Calculations on LiInOTe (space group Pmm2) with GGA-PBEsol yield a cell volume per atom of 21.3 Å^3/atom. With HSE06@PBE, we obtain for Ga4AlN5 (space group I-4) a calculated E_g of 3.52 eV. As measured, Al0.2Ga0.8N (alloy, P63mc) has a band gap of 3.81 eV (film, photoluminescence peak). With rigid-ion Morse (force field), we obtain for zinc(II) oxide (space group F-43m) a Voigt–Reuss–Hill shear modulus of 37.99 GPa, an E_Hill of 105.2 GPa, a C11 of 171.9 GPa, a C12 of 141.4 GPa and a C44 of 68.87 GPa. As measured, ZnO (P63mc) has a Young's modulus of 124 GPa (298 K). As measured, ZnO (wurtzite, P63mc) has a shear modulus of 46 GPa (Voigt average from measured single-crystal stiffnesses). Calculations on Cs4SnGeBr12 (space group R-3m) with GGA-PBEsol yield a lattice constant a of 7.599 Å, a c-axis lattice parameter of 37.12 Å, a theoretical density of 4.513 g/cm3, a mean nearest-neighbour distance of 2.831 Å, a shortest bond length from Ge to its first coordination sphere of 2.496 Å and a longest Ge bond length in the first coordination shell of 2.496 Å. Calculations on half-Heusler titanium cobalt antimonide ((111) plane strained biaxially by -3%) with GGA-PBE yield an E(ε) − E(0) of 24.35 meV atom⁻¹ and a ⟨σ_∥⟩ (tension positive) of -7.739 GPa. Calculations on B2 MgAu (space group Pm-3m) with GGA-PBE yield a cell volume per atom of 18.3 Å^3/atom. Experimentally, it has a volume of 17.31 Å³/atom (diffraction). With PET-MAD-S 1.6 (machine-learned potential), we obtain for Zn2SSe (space group P3m1) a formation energy of -0.93 eV per atom. With GGA-PBEsol, we obtain for vacancy-ordered double perovskite cesium hexaiodostannate (uniaxial [001] strain of +1%) a cell volume per atom of 42.9 Å^3/atom. Experiment gives unstrained Cs2SnI6 (Fm-3m) a volume of 43.67 Å³/atom (293 K, diffraction). With PBE+U, we obtain for V7SbO12 (space group C2/m) a total magnetic moment per atom of 0.70 μB per atom. With vdW-DF-C09, we obtain for CdMn3Te4 (space group P-3m1) (ISPIN = 1) a density of states within about 0.4 eV of the Fermi energy of 1.046 states/eV per atom. Calculations on Cs2TlGaCl6 (space group Fm-3m) with AM05 (remark: doubtful: it includes the strain energy of another functional's geometry) yield a formation energy of -1.44 eV per atom. With GGA-PBEsol, we obtain for ZnTe (space group F-43m) (+1.6% biaxial strain in the (001) plane, other dimensions held) a mean nearest-neighbour distance of 2.656 Å, a shortest bond length from Zn to its first coordination sphere of 2.656 Å and a longest Zn bond length in the first coordination shell of 2.656 Å.